Simulation summary

Within PBEsol+D3, BeHgZnTe3 [Imm2] is found to have a formation energy per atom of -0.2 eV per atom.
Within r2SCAN+D3(BJ)-ATM, Zn<sub>4</sub>MgSe<sub>5</sub> [I-4] is found to have a theoretical lowest direct band-gap energy E<sub>dir</sub> of 2.198 eV.
hexagonal delafossite CuScO<sub>2</sub> (2.5 GPa) was studied in DFT (LDA), where its V/N equals 12 A^3/atom. When CuScO2 (P63/mmc) at ambient pressure is measured, the volume is 12.77 Å³/atom (100 K, diffraction).
Within DFT-r2SCAN, Ag<sub>2</sub>Au<sub>2</sub>CaBa [C2/m] is found to have an electronic density of states near the Fermi level (within about 0.4 eV) of 0.342 states/eV per atom.